formula, space group, case, functional, remark, result, experimental value
TaMoCN, "P63mc, No. 186", ordered P3m1 structure with 25% unlike-atom pairs, PET-MAD-S 1.6 (machine-learned potential), -, volume per atom 10.8 Å³/atom, -
Ta2TiVO8, "Cmmm, No. 65", -, HSE06 hybrid DFT, -, E_f -2.94 eV/atom, -
V5RhIn2, "P-4m2, No. 115", -, r2SCAN meta-GGA, -, mass per unit volume 8.106 g/cc; average nearest-neighbor distance ⟨d_NN⟩ 2.514 Å; lattice constant a 4.915 Å; c 4.980 Å; mean distance d_avg of the 12 nearest atoms from the In site 2.760 Å, -
Ca4Co3Ir3Pb2, R-3m, -, DFT-LDA, -, net magnetic moment μ 0.30 Bohr magnetons per atom, -
CsKZnPb, "Ama2, No. 40", -, PET-OMat-S (machine-learned potential), -, lowest zone-center optical phonon frequency (negative if imaginary) 28.06 cm-1, -
Hf2VS2Se4, "Cm, No. 8", "(001) biaxial strain, ε = -1%", rev-vdW-DF2, -, volume per atom 21.9 Å³/atom, -
CrCo2Te4, "C2/m, No. 12", -, PET-OMat-S (machine-learned potential), -, E_f -0.15 eV/atom, -
Sr3RuO6, "C2/m, No. 12", -, DFT-LDA, doubtful: the smearing may have much effect on the result, net magnetic moment μ 0.17 Bohr magnetons per atom, -
BeSe, P63/mmc, at 6 GPa, GW (G₀W₀@r²SCAN), -, calculated band gap 1.00 eV, BeSe (F-43m) at ambient pressure: band gap = 4.2 eV
TiFe2In, "P4/mmm, No. 123", -, r2SCAN meta-GGA, doubtful, volume per atom 15.4 Å³/atom, -
Po3Sb2, "R-3m, No. 166", -, PET-MAD-S 1.6+D3(BJ) (machine-learned potential), -, elastic stiffness coefficient c44 25.06 GPa; ν (Hill average) 0.342, -
OsReO6, -, "sheet, isotropic in-plane strain of +1.6%", r2SCAN meta-GGA, doubtful, vacuum work function 6.14 eV, -
Mg2Cd2ZnS5, "Imm2, No. 44", -, DFT (PBEsol), -, extinction coefficient at 193 nm 1.670, -
NbPt3S8, "P-3m1, No. 164", "(0001) biaxial strain, ε = +3.6%", r²SCAN+D3(BJ), -, out-of-plane strain normal to (0001) -5.190 %, -
UCuSb, "P63/mmc, No. 194", -, MACE-MPA-0 (machine-learned potential), without LO-TO splitting, highest Γ-point phonon frequency 120 cm-1, -
Zn2SiTe4, "I-42m, No. 121", -, BLYP, doubtful: it includes the strain energy of another functional's geometry, E_f -0.29 eV/atom, -
SnGe2SSe5, "Cm, No. 8", "+2.4% (001) biaxial strain, out-of-plane dimension fixed", HSE06+D3, -, average nearest-neighbor distance ⟨d_NN⟩ 2.531 Å; minimum distance from Se to its nearest neighbors 2.553 Å; first-shell Se bond distance (max.) 2.715 Å, -
AgNCO, "Pm, No. 6", ordered Pm structure with 0% unlike-atom pairs, r²SCAN+D3(BJ), -, DOS near E_F (about ±0.4 eV) 0.107 states/eV per atom; energy relative to the P21/m ordering 249.3 meV per atom, -
SiSSe, "Pmm2, No. 25", -, HSE06+D3, -, calculated band gap 1.55 eV, -
RuMn2Al3, "P4/mmm, No. 123", -, SevenNet-l3i5 (machine-learned potential), without LO-TO splitting, highest Γ-point phonon frequency 338 cm-1, -
La2Rh4GaAl3, P-4m2, -, DFT (PBEsol), -, mass per unit volume 7.565 g/cc; average nearest-neighbor distance ⟨d_NN⟩ 2.630 Å; lattice constant a 4.297 Å; c 9.985 Å; average first-shell bond length around the Rh site 2.486 Å, -
Ru5RhPt2, "P3m1, No. 156", +2.25% uniaxial strain parallel to [11-20], DFT (PBEsol), -, DOS near E_F (about ±0.2 eV) 1.024 states/eV per atom; strain-induced change in total energy 8.382 meV per atom; uniaxial stress (tension positive) 8.564 GPa, -
β-InSe, P63/mmc, -2% biaxial strain in the (0001) plane, r²SCAN+D3(BJ), -, calculated band gap 1.25 eV, "unstrained InSe (P63/mmc): band gap = 1.34 eV (single crystal, 17 K, optical absorption edge)"
YAlTa2O8, "P2, No. 3", -, r2SCAN meta-GGA, -, lowest photon energy hν with α ≥ 10 μm⁻¹ 4.870 eV; reflectance at 589 nm 13.65 %; index of refraction at 589 nm 2.172; extinction coefficient at 589 nm 0.000; index of refraction at 193 nm 2.299; extinction coefficient at 193 nm 1.349, -